Computed values

## AlGa3N4 (Pm), -2.25% equibiaxial strain in (001)
GW (G0W0@PBE) results
computed lowest direct bandgap: 3.887 eV
expt.: AlGa3N4 (alloy, P63mc): band gap = 3.95 eV (film, 106 nm, 300 K, spectroscopic ellipsometry)

## Zr3Se2S4 (P-1), +0.5% equibiaxial strain in (001)
PBEsol results
computed lowest direct bandgap: 1.122 eV